DFT results

crystal; space group; theory; remark; result; observed
Sr2Co2O5; Ima2; DFT (r2SCAN); -; "spin magnetic moment of Co 2.71 Bohr magnetons; spin magnetic moment of O 0.31 Bohr magnetons"; ordered moment 3.12 μB (for Co, give or take 0.13, the larger of two, on the octahedral site, at 10 K, by neutron diffraction, on a powder)
triclinic silver dimolybdate; -; DFT (PBEsol); of the electrons alone, at long wavelengths; "refr. index 2.57; birefringence 0.320"; -